Simulation summary

Crystal & Symmetry & Case & Method & Remark & Result & experiment \\
\hline
L21 Co2FeAl & - & - & DFT (PBEsol) & - & mean Fermi velocity 5.974 10⁵ m/s; largest spin moment on one atom 2.689 μB & CoFe0.5Al0.5 (Pm-3m): ordered moment 2.68 μB (film, 10 nm, for Fe, 300 K, XMCD sum rules) \\
MnVO4 & Pmn2_1, no. 31 & +6.75% shear strain between [100] and [001] & r2SCAN meta-GGA & - & magnetic moment 0.67 μB per atom & - \\
W2Mo2S7Se & P3m1, no. 156 & -1% biaxial strain in the (0001) plane & SevenNet-l3i5+D3(BJ) (machine-learned potential) & - & energy relative to the unstrained cell 3.014 meV/atom; mean in-plane stress, positive in tension -2.784 GPa & - \\
HfSiO4 & Cmmm, no. 65 & at 3 GPa & DFT (PBEsol) & - & lowest optical phonon at the zone centre (negative if imaginary) 131.8 cm⁻¹; mean electronic relative permittivity 4.307 & HfSiO4 (phase not stated) at ambient pressure: electronic permittivity 3.8 \\
LaGdCuO4 & I4mm, no. 107 & - & DFT (PBE) & - & lattice constant a 3.963 Å; lattice constant c 12.32 Å; density 7.270 g/cm³; mean distance to the nearest neighbour 2.173 Å; shortest distance from Cu to its first shell of neighbours 1.982 Å; longest distance from Cu to its first shell of neighbours 1.982 Å & - \\
CsKBr2 & P-3m1, no. 164 & +0.75% biaxial strain in the (0001) plane & DFT (PBEsol) & - & static dielectric constant 5.8 & - \\
Al4PAs2Sb & Pm, no. 6 & -2.25% biaxial strain in the (010) plane, other dimensions held & PET-OMAD-S (machine-learned potential) & without LO-TO splitting & highest zone-center phonon 438 cm⁻¹ & - \\
Sr2HfPbO6 & Amm2, no. 38 & on the lattice of Sr2HfTiO6 & LAK & - & theoretical band gap 2.71 eV & - \\
ZrTiO4 & I-4m2, no. 119 & -1% biaxial strain in the (001) plane & PET-MAD-S 1.6 (machine-learned potential) & - & volume 12.8 Å³ per atom & - \\
MgCoAu & Amm2, no. 38 & at 5 GPa & AM05 & - & density of states at the Fermi level 0.838 states/eV per atom; spin polarisation near the Fermi level -57.19 %; largest spin moment on one atom 1.524 μB & - \\
CeBrCl2 & Pm, no. 6 & - & PET-OMat-S (machine-learned potential) & - & volume 28.3 Å³ per atom & - \\
MgSnSb2 & Ima2, no. 46 & - & HSEsol & - & theoretical band gap 0.00 eV & - \\
TaVSe5 & Pm & +2% biaxial strain in the (001) plane & PBE+D3(BJ) & - & energy relative to the unstrained cell 2.122 meV/atom; mean in-plane stress, positive in tension 0.606 GPa & - \\
Cu2PbGeS4 & I-4 & -1.2% biaxial strain in the (001) plane & r2SCAN meta-GGA & - & strain normal to the (001) plane 1.631 % & - \\
AuBr & - & sheet, +3% uniaxial strain in its plane, at right angles to a shortest lattice vector & HSEsol & - & ionization energy 6.07 eV & - \\
Hf4Tl3 & P6/mmm, no. 191 & - & DFT (PBEsol) & - & formation energy 0.09 eV per atom & - \\
PtPdSi2 & Pmc21 & -0.75% uniaxial strain along [010] & MACE-MPA-0 (machine-learned potential) & - & volume 15.0 Å³ per atom & - \\
Ta2CSi & Pmmn, no. 59 & - & DFT-LDA & doubtful: it includes the strain energy of another functional's geometry & formation energy -0.35 eV per atom & - \\
Sr2InNbO6 & Amm2, no. 38 & - & TPSS & - & theoretical band gap 1.92 eV & - \\
LaVO3 & Pnma, no. 62 & spins ferromagnetic & DFT (PBEsol) & - & density of states within about 0.4 eV of the Fermi level 0.500 states/eV per atom; spin polarisation near the Fermi level 93.54 %; largest spin moment on one atom 1.437 μB & LaVO3 (Pnma): ordered moment 1.2 μB (for V) \\
BeAu2 & I4/mmm, no. 139 & - & CHGNet 0.3.0 (machine-learned potential) & doubtful: it relaxed to a cell whose proportions differ from the given one's by over 8% & lowest optical phonon at the zone centre (negative if imaginary) 40.16 cm⁻¹ & - \\
Li6CSe & P-6m2, no. 187 & - & r2SCAN meta-GGA & doubtful & lattice constant a 4.056 Å; lattice constant c 7.359 Å; mean distance from the Se site to its 11 nearest neighbours 2.672 Å & - \\
Zn2SeTe & R3m, no. 160 & +3% uniaxial strain along [0001] & r2SCAN meta-GGA & - & energy relative to the unstrained cell 6.173 meV/atom; uniaxial stress, positive in tension 2.623 GPa & - \\
MgZnO2 & R-3m & +1.2% shear strain between [11-20] and [1-100] & DFT (PBEsol) & - & hole mass (harmonic mean over directions) 1.262 m_e & - \\